With HSE, we obtain for KSnI3 (Pnma) a theoretical direct band gap of 2.85 eV and a theoretical energy gap including spin-orbit interaction of 2.53 eV. With r²SCAN+rVV10, we obtain for TcCl4 (Cmmm) a theoretical direct band gap of 0.20 eV. Calculations on KMnBr4 (I41/a) with r²SCAN yield a theoretical direct band gap of 0.79 eV. With r²SCANh, we obtain for LaAgOS (P4/nmm) a theoretical direct band gap of 2.40 eV, a calculated density of 6.50 g/cm³ and an E_compound − E_competing phases of -17 meV atom⁻¹. Measurements on it find a density of 6.3 g/cm³ (directly measured, not from X-ray cell, measured density). Calculations on CsBa2I5 (P21/c) with HSE yield a theoretical direct band gap of 4.63 eV. Calculations on BaHfI6 (P312) with HSE06+D3 yield a theoretical direct band gap of 3.06 eV, a calculated density of 5.08 g/cm³ and an E_compound − E_competing phases of 72 meV atom⁻¹. Calculations on Li3Y3ZrO8 (C222) with HSE yield a theoretical direct band gap of 5.92 eV, a calculated density of 4.27 g/cm³ and an E_compound − E_competing phases of 50 meV atom⁻¹. With HSE, we obtain for CoTeCl (P63/mmc) a theoretical direct band gap of 2.47 eV. With r²SCAN, we obtain for La4Ti3O12 (R-3) a theoretical direct band gap of 3.44 eV. In the lab, it shows a band gap of 3.95 eV (powder, diffuse reflectance onset). With HSE, we obtain for Cs3BO3 (P63/m) a theoretical direct band gap of 3.08 eV. With r²SCAN, we obtain for RbNaBe2Sb2 (P-3m1) a theoretical direct band gap of 1.43 eV. Calculations on LiSbS2 (C2/c) with HSE yield a theoretical direct band gap of 0.33 eV. With HSE, we obtain for Sr2EuSnS4 (Cmmm) a theoretical direct band gap of 1.91 eV. With HSE, we obtain for K2Sc2GeSe5 (R3m) a theoretical direct band gap of 2.47 eV. Calculations on RaBa2Th3O9 (P-3m1) with HSE yield a theoretical direct band gap of 4.53 eV, a calculated density of 7.76 g/cm³ and an E_compound − E_competing phases of 88 meV atom⁻¹. With HSE, we obtain for Ba4Cu3FeO8 (P42/mmc) a theoretical direct band gap of 2.78 eV. Calculations on NaSbS2 (Cc) with HSE yield a theoretical direct band gap of 1.73 eV. Experiment gives NaSbS2 (alloy, Fm-3m) a smallest direct gap of 2.0 eV (film, optical absorption). Calculations on IrSiS (P21/c) with HSE yield a theoretical direct band gap of 1.55 eV. Calculations on CaZrAsN (P4/nmm) with HSE yield a theoretical direct band gap of 1.06 eV. With HSEsol, we obtain for Cs2KTlCl6 (Fm-3m) a theoretical direct band gap of 3.87 eV, a theoretical energy gap including spin-orbit interaction of 3.80 eV, a calculated density of 3.60 g/cm³ and an E_compound − E_competing phases of 12 meV atom⁻¹. Calculations on K2BaSbH (P4/mmm) with HSEsol yield a theoretical direct band gap of 1.16 eV, a theoretical energy gap including spin-orbit interaction of 0.80 eV, a calculated density of 3.71 g/cm³ and an E_compound − E_competing phases of 20 meV atom⁻¹. With HSE, we obtain for Pt5S2Br6 (Immm) a theoretical direct band gap of 1.81 eV. Calculations on BaF2 (P42/mnm) with HSE yield a theoretical direct band gap of 7.96 eV and a calculated density of 4.05 g/cm³. Experimentally, BaF2 (Fm-3m) has a density of 4.89 g/cm³ (printed as specific gravity). Experimentally, BaF2 (fluorite, Fm-3m) has a smallest direct gap of 11.0 eV (single crystal, Γ15-Γ1 interband transition, above exciton peak, reflection spectra). With HSE, we obtain for Ta2NbCl7 (I4/mmm) a theoretical direct band gap of 1.21 eV. Calculations on Hf3TiO8 (P1) with r²SCANh yield a theoretical direct band gap of 4.57 eV, a calculated density of 8.81 g/cm³ and an E_compound − E_competing phases of 24 meV atom⁻¹. With r²SCAN, we obtain for cubic perovskite CsCdBr3 (Pm-3m) a theoretical direct band gap of 1.78 eV. Measurements on CsCdBr3 (P63/mmc) find an optical gap of 4.1 eV (experimental value quoted from earlier work). Calculations on CsKI3 (I4/mmm) with HSE yield a theoretical direct band gap of 2.37 eV. Calculations on TlGa2ClF6 (Pc) with HSE yield a theoretical direct band gap of 5.07 eV. With HSE, we obtain for Li3TeF (Pm-3m) a theoretical direct band gap of 3.58 eV. With HSE, we obtain for Sr2Bi2O2Se3 (C2/m) a theoretical direct band gap of 1.73 eV. With r²SCAN+U, we obtain for K2Fe7O10 (P1) a theoretical direct band gap of 1.67 eV. With HSE, we obtain for Ba2LaTaO6 (Fm-3m) a theoretical direct band gap of 4.99 eV, a calculated density of 7.01 g/cm³ and an E_compound − E_competing phases of 25 meV atom⁻¹.